Task: estimate the PBEsol result for zirconium titanate (#119) ((001)-plane biaxial strain: -1%).
Answer: calculated smallest direct gap 2.612 eV
Experiment gives unstrained ZrTiO4 (alloy, Pbcn) a band gap of 3.65 eV (diffuse reflectance at room temperature).

Q: What does r2SCAN give for tetragonal potassium hexabromostannate(IV) (under uniaxial strain of +2% in the [100] direction)?
A: The calculated smallest direct gap is 1.916 eV.

Task: estimate the PBE result for a sheet of NbReS4 (+0.8% biaxial strain in its plane).
Answer: calculated smallest direct gap 1.465 eV

Task: estimate the HSE06@PBE result for an atomically thin sheet of InGaSe2 (uniaxially strained by +1% along a shortest lattice vector).
Answer: calculated smallest direct gap 2.456 eV

Q: What does PBE0@PBE give for lanthanum lutetium oxide (#164) (at 6 gigapascals)?
A: The calculated smallest direct gap is 6.218 eV.
In experiments on LaLuO3 (Pnma), the optical gap is 5.6 eV (at an unstated temperature, on a single crystal).

Task: estimate the HSE06 result for LaYAl2O6 (#44).
Answer: calculated smallest direct gap 5.753 eV

Q: What does HSE06 give for Li2Co3TaO8 (R-3m)?
A: The calculated smallest direct gap is 3.861 eV.

Task: estimate the PBE0 result for SnSi2O6 (C222) (on the lattice of GeSi2O6).
Answer: calculated smallest direct gap 5.971 eV

Q: What does PBE0@PBE give for Ge3Hf3N8 (#6)?
A: The calculated smallest direct gap is 3.289 eV.

Q: What does r2SCAN give for Ba4ZrO6 (#167)?
A: The calculated smallest direct gap is 3.607 eV.

Task: estimate the HSE06@PBE result for AlB7N8 (#8).
Answer: calculated smallest direct gap 3.656 eV

Q: What does HSE06@PBE give for Ge3SnO8 (#10)?
A: The calculated smallest direct gap is 3.107 eV.

Q: What does LDA give for cubic aluminium trifluoride ((001)-plane biaxial strain: +1%)?
A: The calculated smallest direct gap is 8.274 eV.
Experiment gives unstrained AlF3 (R-3c) a band gap of 11.0 eV (approximate value).

Q: What does HSE06@PBE give for hafnium zirconate (#59) ((001)-plane biaxial strain: +1%)?
A: The calculated smallest direct gap is 6.182 eV.

Q: What does HSE06@PBE give for SrPbZr2O6 (#25) (under uniaxial strain of -3.6% in the [010] direction) (remark: doubtful: the k-points may have missed a band edge, or a crossing of bands)?
A: The calculated smallest direct gap is 5.073 eV.

Task: estimate the HSE03 result for strontium zirconium trioxide (#74).
Answer: calculated smallest direct gap 5.056 eV

Task: estimate the HSE06@PBE result for LiCH3Se3 (#33).
Answer: calculated smallest direct gap 3.002 eV

Task: estimate the TPSS result for AlIn2GaN4 (#8) (applied [010]–[100] shear of +1.5%).
Answer: calculated smallest direct gap 0.639 eV

Task: estimate the vdW-DF result for rock-salt LiCl (Fm-3m).
Answer: calculated smallest direct gap 6.287 eV
In the lab, it shows a band gap of 9.4 eV.

Task: estimate the HSE06@PBE result for Sb2Se2Te (#166) (under biaxial strain of +2% in the (0001) plane, other dimensions fixed).
Answer: calculated smallest direct gap 0.526 eV

Q: What does PBE0@PBE give for an atomically thin sheet of Bi2STe2?
A: The calculated smallest direct gap is 2.308 eV.

Task: estimate the RPBE result for ScBiO2Te (#107).
Answer: calculated smallest direct gap 1.522 eV

Q: What does HSE06@PBE give for InB2N3 (#38)?
A: The calculated smallest direct gap is 1.474 eV.

Task: estimate the r2SCAN result for Zn7S2Se5 (#160).
Answer: calculated smallest direct gap 1.740 eV